{"formula": "Ag3Co2", "sg": "R-3m", "xc": "DFT (PBE)", "formation energy [eV/atom]": 0.38}
{"formula": "ZrAl2BaO6", "sg": "R32", "xc": "DFT (LDA)", "calculated smallest direct gap [eV]": 3.020}
{"formula": "thortveitite-type cadmium pyroarsenate", "xc": "DFT (PBEsol)", "mean distance from the Cd site to its 6 nearest neighbours [Å]": 2.292}
{"formula": "In2Ge2O5", "sg": "P-3m1", "case": "on the lattice of Lu2Ge2O5", "xc": "r²SCAN+rVV10+SOC", "calculated smallest direct gap [eV]": 0.635}
{"formula": "Ti4Si3Ge", "sg": "Fmmm", "xc": "DFT (r2SCAN)", "formation energy [eV/atom]": -0.50}
{"formula": "zhangpeishanite (BaFCl)", "xc": "SCAN", "volume [Å³/atom]": 23.1, "expt.": "volume = 23.25 Å³/atom (diffraction)"}
{"formula": "SnGe2Te3", "sg": "P-3m1", "case": "under biaxial strain of +2% in the (0001) plane", "xc": "DFT (PBEsol)", "lattice constant a [Å]": 4.337, "lattice constant c [Å]": 10.27, "density [g/cm³]": 6.420, "mean distance to the nearest neighbour [Å]": 3.010, "shortest distance from Sn to its first shell of neighbours [Å]": 3.130, "longest distance from Sn to its first shell of neighbours [Å]": 3.130}
{"formula": "ordered In0.5Ga0.5Te", "case": "isolated sheet", "xc": "DFT (r2SCAN)", "remark": "doubtful", "ionization potential [eV]": 5.64}